First-principles data

Cl8 Hf3 Na2 (space group R3m, #160), +3% biaxial strain in the (11-20) plane
functional: PBEsol
remark: doubtful: the gap is so narrow that the bands may be inverted
average electron effective mass: 0.80 m0

Al1 In1 O3 (space group R3c, #161), +3% biaxial strain in the (11-20) plane
functional: PET-MAD-S 1.6+D3(BJ) (machine-learned potential)
cell volume per atom: 10.5 Å3/atom

Ba2 O6 Sn1 Ti1 (space group P4/mmm, #123), +0.5% biaxial strain in the (110) plane
functional: PBE
out-of-plane strain normal to (110): -0.285 %

hcp La (space group P63/mmc), +1.2% uniaxial strain along [11-20]
functional: r²SCAN+D3(BJ)
cell volume per atom: 36.8 Å3/atom
experimental value: unstrained La (Fm-3m): volume = 37.30 Å³/atom (diffraction)

Zr3Ge3N8 (space group R3), on the lattice of Zr3Si3N8
functional: HSE06@PBE
computed direct gap E_g,dir: 3.688 eV

H2 K1 Na1 (space group P4/mmm, #123), +4.5% shear strain between [110] and [001]
functional: RPBE+D3
remark: without LO-TO splitting
ω_max(Γ): 759 1/cm

TiVC2 (space group R-3m), -3% biaxial strain in the (11-20) plane
functional: PBE
out-of-plane strain normal to (11-20): 1.737 %

Hg3 Mg1 S2 Te2 (space group P3m1, #156)
functional: PET-OMAD-S (machine-learned potential)
remark: without LO-TO splitting
ω_max(Γ): 333 1/cm

KScSn2O6 (space group Amm2)
functional: mBJ
orientationally averaged effective hole mass (harmonic average): 1.971 m0

Mo1 Pt1 (space group P-6m2, #187)
functional: PBEsol
a: 2.779 angstrom
lattice constant c: 4.482 angstrom
D_calc: 16.12 g cm⁻³
mean nearest-neighbour (NN) spacing: 2.756 angstrom
min. Pt–1NN distance: 2.756 angstrom
largest Pt–ligand distance in the first coordination shell: 2.779 angstrom
experimental value: Mo1 Pt1 (phase not stated): density = 15.7 g/cm³ (approximate)

Al1 O12 Pb4 Ru1 Ta2 (space group I4/mmm, #139)
functional: optB86b-vdW
remark: doubtful: it includes the strain energy of another functional's geometry
formation energy from the elements: -2.16 eV/atom

Ba5 Ni2 O15 V3 (space group P-3m1, #164)
functional: PBE+U
a: 5.754 angstrom
lattice constant c: 11.93 angstrom